DFT results

Compound & Space group & Functional & Bulk modulus [GPa] & expt. \\
\hline
RbHgInF6 & P312 & HISS+SOC & 27 & - \\
SrSi2 & P63mc & PBEsol & 61 & SrSi2 (SrSi2 type, P4332): bulk modulus 50.3 GPa \\
Hg3SSe2 & Cmc21 & Stillinger-Weber (force field) & 57 & - \\
TiRu3 & Pm-3m & PET-OMAD-S (machine-learned potential) & 258 & - \\
Li3AgBr3I & Cm & HSE06 & 20 & - \\
xenotime YPO4 & I41/amd & PBEsol & 147 & bulk modulus 149 GPa (zircon, 300 K, synchrotron powder XRD) \\
Ag6Ga & C2/m & PBEsol & 115 & - \\
Ta3W2Mo & P2/m & EAM (force field) & 239 & - \\
Cd5ZnSe3Te3 & P3m1 & PET-MAD-S 1.6+D3(BJ) (machine-learned potential) & 45 & - \\
Ga2Ge2O7 & C2/m & SevenNet-0 (machine-learned potential) & 152 & - \\
LuAuO2 & P63/mmc & N12 & 131 & - \\
Ru2GaAl & P4/mmm & LDA & 239 & - \\
ScAl5N6 & P31m & PET-OMAD-S+D3(BJ) (machine-learned potential) & 193 & - \\
Ti4IrAu & P4/mmm & MACE-MPA-0 (machine-learned potential) & 169 & - \\
AgBiW2O8 & P-1 & PET-MAD-S 1.6+D3(BJ) (machine-learned potential) & 81 & - \\
MgCd2ZnS4 & R3m & PBEsol & 63 & - \\